First-principles data

crystal & symmetry & case & functional & remark & result & lab value \\
\hline
AlGaSc2N4 & R3m & pressurized to 9 GPa & PBE & - & lowest optical phonon at the zone centre (negative if imaginary) 123.0 cm⁻¹; mean electronic relative permittivity 9.003; long-wavelength refractive index (mean over directions) 3.000 & - \\
quartz (SiO2) & P3221 & - & PBE & - & formation energy -2.80 eV/atom & formation enthalpy = -910.9 kJ/mol (298 K, Kubaschewski thermochemical tables) \\
luzonite Ga3AlAs4 & P-43m & - & r2SCAN & - & volume 22.8 Å³/atom & - \\
SiSn & P-3m1 & - & PBE & - & lattice constant a 4.209 Å; lattice constant c 7.187 Å; density 4.422 g/cm³; mean distance to the nearest neighbour 2.568 Å & - \\
Sn3Si3C4Ge2 & P3m1 & - & rev-vdW-DF2 & - & density of states within about 0.4 eV of the Fermi level 0.292 states/eV per atom & - \\
SnGe4STe4 & R3m & +1.5% [11-20] uniaxial strain, lateral dimensions fixed & rev-vdW-DF2 & - & mean distance to the nearest neighbour 2.826 Å; shortest distance from Te to its first shell of neighbours 2.843 Å; longest distance from Te to its first shell of neighbours 3.248 Å & - \\
InAlN2 & Pm & Pm-ordered, unlike-pair fraction 44% & PBE & doubtful: it includes the strain energy of another functional's geometry & formation energy -0.25 eV/atom & - \\
h-BN & - & - & PBE & - & calculated band gap 3.54 eV & band gap = 5.95 eV (hexagonal, single crystal, direct) \\
Hf2S3Se & P3m1 & -1.5% biaxial strain in the (0001) plane & HSE06 & - & calculated smallest direct gap 2.115 eV & - \\
Ge2SSe & - & two-dimensional crystal, biaxial in-plane strain ε = +2% & PBEsol & - & electron affinity 3.50 eV & - \\
CoF3 & R-3c & [11-20]–[0001] shear strain: +3.6% & PBE & - & calculated band gap 0.00 eV & - \\
AuNa & Fd-3m & - & PBE & - & lowest optical phonon at the zone centre (negative if imaginary) 57.03 cm⁻¹ & - \\